DFT results

Task: estimate the MVS result for delta-AuSn [P63/mmc] (biaxially strained by +2% in the (0001) plane).
Answer: D(E) averaged from about 0.2 eV below to about 0.2 eV above EF 0.323 states/eV per atom and avg. Fermi velocity vF 12.22 10⁵ m/s

Q: What does r²SCAN give for GaAl3B2N6 [P3m1] (at a pressure of 5 GPa)?
A: The ΔV/V0 is -2.011 %.

Q: What does HSE06+D3 give for C10H6Se2 [P-1] (in the C10H6S2 lattice)?
A: The theoretical energy band gap is 3.06 eV.

Task: estimate the GGA-PBEsol result for LaAsO4 [I41/amd] (-1% biaxial strain in the (001) plane).
Answer: theoretical energy band gap 3.85 eV

Q: What does r²SCAN give for SrCu [R-3m]?
A: The cell volume per atom is 31.2 Å^3/atom.

Task: estimate the MACE-MPA-0 (machine-learned potential) result for gamma-MgH2 [Pbcn] (-0.8% uniaxial strain along [010]).
Answer: cell volume per atom 10.0 Å^3/atom
In the lab, unstrained MgH2 (P42/mnm) shows a volume of 10.27 Å³/atom (diffraction).

Q: What does HSE give for Rb2K2ZnP2 [R-3m] (+2.4% uniaxial deformation along [1-100])?
A: The cell volume per atom is 37.2 Å^3/atom.

Task: estimate the r²SCAN result for HfAu5Zn4 [P4/mmm] (biaxially strained by +2% in the (001) plane).
Answer: D(E) averaged from about 0.2 eV below to about 0.2 eV above EF 0.377 states/eV per atom and average in-plane stress (σxx + σyy)/2 (tensile > 0) 1.409 GPa

Task: estimate the HSE result for In2AlSb3 [I4/mmm] (-3% uniaxial strain along [110]).
Answer: D(E) averaged from about 0.2 eV below to about 0.2 eV above EF 0.509 states/eV per atom

Task: estimate the GGA-PBEsol result for SrMoS3 [Pm-3m] (at 1.5 GPa).
Answer: cell volume per atom 20.5 Å^3/atom

Q: What does optB88-vdW give for Cs2UO4 [I4/mmm] (+0.75% biaxial strain in the (001) plane)?
A: The cell volume per atom is 20.8 Å^3/atom.

Q: What does r²SCAN+SOC give for Al3VC2P2 [P-3m1] (in the Ti3VC2P2 lattice)?
A: The D(E) averaged from about 0.4 eV below to about 0.4 eV above EF is 0.331 states/eV per atom.

Q: What does r²SCAN+rVV10 give for SnTiPt2Se8 [P2/m]?
A: The polycrystalline shear modulus in the Voigt-Reuss-Hill approximation is 20.09 GPa, the polycrystalline Young's modulus (Hill) is 50.68 GPa and the Poisson's ratio νH in the Hill approximation is 0.261.

Task: estimate the PBEsol+D3(BJ) result for C3H9ClSi [P21/m].
Answer: theoretical minimum direct band gap 5.768 eV

Task: estimate the r²SCAN result for Ta5VPt2 [P-4m2] (FM).
Answer: net magnetization 0.11 Bohr magnetons per atom

Task: estimate the r²SCAN result for CaY2Au2AgIn3 [Ima2].
Answer: mass density 8.498 g/cc, nearest-neighbor distance averaged over all atoms 2.932 Å, cell parameter a 7.809 Å, lattice constant b 13.56 Å and unit cell dimension c 7.852 Å

Task: estimate the HSEsol result for spinel CuCr2S4 (initial symmetry I41/amd).
Answer: net magnetization 0.73 Bohr magnetons per atom
In experiments on it, the saturation moment per atom is 0.657 μB (spinel, 4.5 K).

Task: estimate the HSE result for CaSiCl6 [R-3].
Answer: cell volume per atom 24.2 Å^3/atom

Task: estimate the rVV10 result for C28Cl14O6 [P21/c] (remark: doubtful).
Answer: direction-averaged hole mass mh (harmonic mean) 2.783 m0

Task: estimate the HSE06+D3(BJ) result for C8H8OS2 [P-1] (+1.5% biaxial strain in the (001) plane, other dimensions held).
Answer: theoretical minimum direct band gap 2.878 eV, strain-induced change in total energy 0.295 meV atom⁻¹ and average in-plane stress (σxx + σyy)/2 (tensile > 0) 0.299 GPa

Task: estimate the r²SCAN result for TiFe4In [F-43m] (remark: doubtful).
Answer: cell parameter a 6.916 Å, mass density 7.752 g/cc and nearest-neighbor distance averaged over all atoms 2.581 Å

Task: estimate the PET-OMat-S (machine-learned potential) result for YNiAl4Si2 [R-3m].
Answer: ΔEf -0.43 eV/atom

Q: What does PBEsol+SOC give for Fe2NiB3 [R32]?
A: The D(E) averaged from about 0.2 eV below to about 0.2 eV above EF is 0.691 states/eV per atom.

Q: What does DFT-LDA give for BaAg2C2O6 [P-3]?
A: The electron effective mass m* is 0.71 m0.